Crystal & Symmetry & Case & Method & Remark & Result & lab value \\
\hline
InGaI3 & R-3 & - & r2SCAN+rVV10 & - & ρ 4.66 g/cm³; formation energy with respect to competing phases 30 meV per atom; cohesive energy (E_coh) 2.52 eV/atom & - \\
ZnSiN2 & I-42d & - & HSE06 & - & calculated VBM–CBM gap 4.58 eV & - \\
NaY11Zr3TcO24 & P1 & - & r2SCANh & - & ΔHf -3.58 eV/atom & - \\
Sc3SiB6 & P2/m & - & r²SCAN & - & cell volume per atom 11.0 A^3/atom & - \\
Cu6As(0001) slab & P63/m & - & r²SCAN & - & workfunction 4.72 eV & - \\
Mg3Te2I2 & R-3m & H(i) & r2SCAN+rVV10, against HSE06's band edges & - & depth of the donor charge transition level from the CBM 0.73 eV; deepest defect level measured from the nearest band edge 0.73 eV; formation energy of H_i⁺ at the VBM 1.05 eV & - \\
Ga2SiSe(010) slab & Pna21 & - & r²SCAN & - & γ_surf 0.63 J/m² & - \\
CoPt & P63/mmc & - & r²SCAN & - & magnetic moment 1.24 μ_B/atom & CoPt (tetragonal, P4/mmm): saturation moment per atom 1.18 μB (low temperature) \\
ScHf2Ge4VSe12 & P312 & - & r2SCAN+rVV10 & the magnetic order is undecided & magnetic moment 0.11 μ_B/atom & - \\
BiRu2O6 & P-31m & - & HSE06 & - & calculated VBM–CBM gap 0.65 eV & - \\
Cu2In3Sn & Fmm2 & - & r²SCAN & - & modulus of rigidity 35 GPa; Young's modulus 91 GPa & - \\
Mg4InSbTe4 & P21 & - & HSE06 & - & calculated smallest valence-to-conduction band separation at the same k-point 2.32 eV; ρ 4.10 g/cm³ & - \\
Li4Ho3ScTe8(01-12) slab & R-3m & against: TiO2 & r2SCAN+rVV10 & 4f levels left out & ionisation potential from a semi-local functional 4.90 eV; depth of the conduction band minimum below the vacuum level in semilocal DFT 3.89 eV & - \\
KBaNb5O9 & P4mm & - & r²SCAN & - & ρ 6.19 g/cm³; formation energy with respect to competing phases -2 meV per atom; cohesive energy (E_coh) 6.49 eV/atom; total density of states (TDOS) at EF 0.19 per eV per atom & - \\
ZrAs2O7 & P21 & He(i) & r²SCAN & in a cell of 20 atoms & binding energy of a single interstitial He atom -0.16 eV; change in cell volume induced by one extra helium atom 1.5 Å3 & - \\
ZrTi4MoO13 & C2/m & - & r2SCAN+rVV10 & - & bulk modulus K 122 GPa & - \\
TiNb4S4 & I4/m & - & r²SCAN & - & cell volume per atom 17.1 A^3/atom & - \\
ZrGeSi & Cmcm & - & PBEsol & - & ρ 6.24 g/cm³; formation energy with respect to competing phases 13 meV per atom; total density of states (TDOS) at EF 0.22 per eV per atom & - \\
MgSc2HfTe6 & Fdd2 & - & r2SCAN+rVV10 & - & ΔHf -1.19 eV/atom & - \\
Al3Si2 & P4132 & - & r²SCAN & - & calculated VBM–CBM gap 0.00 eV & - \\
CdZnSeS & P2221 & - & G0W0 with spin-orbit coupling & - & calculated VBM–CBM gap 2.30 eV & Cd0.5Zn0.5S0.5Se0.5 (wurtzite, P63mc): band gap 2.43 eV (film, 300 K, optical transmission) \\
IrPd8Au3Sb12(11-20) slab & P-31m & - & r²SCAN & - & γ_surf 0.63 J/m² & - \\
TlBaF5 & R-3 & interstitial Ag & r²SCAN & - & change in cell volume induced by one extra silver atom -4.4 Å3; net cell magnetic moment change ΔM for one added Ag atom 0.00 Bohr magnetons & - \\
Cs5Cd4As2Te2I3 & P4/mmm & - & r²SCAN & - & cell volume per atom 39.0 A^3/atom & - \\